## Ca₂BiCl (R3̄m)
HISS+SOC results
calculated direct band gap: 0.605 eV

## ZnIn₂S₂Se₂ (P1), at 6 GPa
HSE06 results
calculated direct band gap: 2.264 eV

## Tl₃SeCl (C2/m), on the lattice of Tl3SCl
HSE06 results
calculated direct band gap: 1.326 eV

## CaIn2Cl4 (C2/m)
r2SCAN+rVV10 results
calculated direct band gap: 3.388 eV

## ordered Mg₀.₄Zn₀.₆Te (Imm2)
PBEsol+U results
calculated direct band gap: 1.809 eV

## LiTiRhPb (F4̄3m), at 2.5 GPa
DD-r2SCANH results
calculated direct band gap: 1.797 eV

## PbCdSnS₃ (P3m1), -0.75% biaxial strain in the (0001) plane
MS2 results
calculated direct band gap: 0.610 eV

## BeZn₂CdTe₄ (P4̄2m), on the lattice of BeMgZn2Te4
HSE06 results
calculated direct band gap: 2.274 eV

## Ga2AlPSb2 (Imm2)
evGW@r2SCAN results
calculated direct band gap: 1.168 eV

## RbK3Na2P2 (P3m1), on the lattice of RbK3Na2As2
HSE06 results
calculated direct band gap: 0.763 eV

## MgCd₆Se₆Te (R3m)
r²SCAN results
calculated direct band gap: 0.995 eV

## ZnAl₄Sb₄S (R3m), +3.38% shear strain between [0001] and [1-100]
OFR2 results
calculated direct band gap: 0.484 eV

## GeTe (P3m1)
HSE06 results
remark: doubtful
calculated direct band gap: 1.604 eV

## YScIn₂N₄ (I4̄m2), +4.5% biaxial strain in the (001) plane, other dimensions held
PBEsol results
calculated direct band gap: 1.019 eV

## Ga₅Al₃Sb₄As₄ (Amm2), -3% uniaxial strain along [100]
HSE06 results
calculated direct band gap: 0.771 eV

## Mg4HgTe5 (R3m)
HSE06 results
calculated direct band gap: 1.539 eV
orientationally averaged effective hole mass (harmonic average): 0.290 m_e

## Mg₂AuGaSe₄ (I4̄2m), at 4 GPa
HSE06 results
calculated direct band gap: 2.095 eV

## BaSr₂TiSn₂O₉ (P3m1)
HSE06 results
calculated direct band gap: 4.960 eV

## Hf₃PbO₈ (Immm)
r²SCAN results
calculated direct band gap: 1.939 eV

## InTe (P3̄m1)
HSEsol results
calculated direct band gap: 0.666 eV
experiment: InTe (I4/mcm): band gap = 0.22 eV (polycrystal, optical absorption)

## B₃N₂P (Imm2), +3.6% biaxial strain in the (100) plane, other dimensions held
HSE06 results
calculated direct band gap: 1.299 eV

## CaZn₅Te₆ (P3m1)
r2SCANh results
calculated direct band gap: 2.169 eV

## ordered WS₁.₅Te₀.₅ (P3m1)
rev-vdW-DF2 results
calculated direct band gap: 0.990 eV

## Cs₂RbRhF₆ (R3̄)
DD-r2SCANH results
calculated direct band gap: 8.078 eV

## TlInCd2F4Cl2 (I4mm)
r2SCAN-L results
calculated direct band gap: 2.623 eV

## ordered Zn₀.₅Hg₀.₅O (C2/c)
optPBE-vdW results
calculated direct band gap: 0.746 eV

## YCa₂SbO₆ (R3)
HISS results
calculated direct band gap: 6.874 eV

## In₂GaF₅ (I4mm), -1% uniaxial strain along [110]
vdW-DF3-opt1 results
calculated direct band gap: 2.622 eV

## K2NiF4-type Ca₂SiO₄
v2-sregTM results
calculated direct band gap: 5.192 eV

## Cs₂SeI₄ (I4/mmm)
WC results
calculated direct band gap: 1.574 eV

## Al4PSb3 (R3m)
HSE06 results
calculated direct band gap: 0.957 eV

## CdMgSTe (Pmm2), -2.25% biaxial strain in the (100) plane, other dimensions held
LDA results
calculated direct band gap: 0.872 eV